Simulation summary

wurtzite ZnS (P63mc) by MACE-MPA-0+D3(BJ) (machine-learned potential) → formation energy per atom -0.87 eV per atom [expt.: ZnS (F-43m): formation enthalpy = -206 kJ/mol, or -1.07 eV/atom (298 K, thermochemical tables)]
Pb3Ge (C2/m) by SevenNet-0 (machine-learned potential) → formation energy per atom 0.09 eV per atom
LaYAl2O6 (I-42m) by PBEsol → formation energy per atom -3.40 eV per atom
Mg5S4Te (I4/m) by SevenNet-l3i5 (machine-learned potential) → formation energy per atom -1.24 eV per atom
AgIn (P4mm), relaxed from Cmm2 by PBE+D3 (remark: doubtful: it includes the strain energy of another functional's geometry) → formation energy per atom 0.00 eV per atom
Pt3NiGe2Si2 (Pm) by PBE → formation energy per atom -0.51 eV per atom
ZrTi3Si8 (Pmm2) by PBEsol → formation energy per atom -0.69 eV per atom
C3Sn (P-4m2) by PET-MAD-S 1.6 (machine-learned potential) → formation energy per atom 1.44 eV per atom
Al4AsP3 (P-43m) by PBE → formation energy per atom -0.59 eV per atom
Cd2Zn3S3Se2 (R3m) by PBE → formation energy per atom -0.68 eV per atom
TiGeO4 (P-4m2) by PBE (remark: doubtful: it includes the strain energy of another functional's geometry) → formation energy per atom -2.14 eV per atom
V4Sn2O9F2 (C2/m) by PBE+U → formation energy per atom -2.35 eV per atom
RuB4 (Pnnm) by WC → formation energy per atom -0.06 eV per atom
PtMoSe2Te2 (Pm) by rev-vdW-DF2 → formation energy per atom -0.19 eV per atom
Rb3PdVO4 (Cmcm) by PBE+U → formation energy per atom -1.65 eV per atom
Cd3Pb3S5Se (P3m1) by PBE (remark: doubtful: it includes the strain energy of another functional's geometry) → formation energy per atom -0.50 eV per atom